First-principles data

InSc4N5 [R-3m] was studied in DFT-PBE, where its lattice parameter a equals 3.231 Å and its lattice constant c equals 39.28 Å. Within PBE+D3(BJ), skippenite (Bi2Se2Te) [R-3m] is found to have a lattice parameter a of 4.234 Å, a lattice constant c of 28.91 Å, a crystal density of 7.808 g/cm³, a ⟨dNN⟩ of 2.949 Å and a mean interlayer distance of 9.638 Å. When it is measured, a = 4.183, c = 29.137 Å (diffraction) and the density is 7.94 g/cm³ (tetradymite structure, from X-ray cell). Pd3Co [Pm-3m] was studied in DFT-PBE, where its lattice parameter a equals 3.863 Å. Within DFT-PBEsol, Ga4Mn [Im-3m] is found to have a lattice parameter a of 5.518 Å. In the lab, it shows a = 5.596 Å (cubic PtHg4 type, 300 K, powder X-ray diffraction).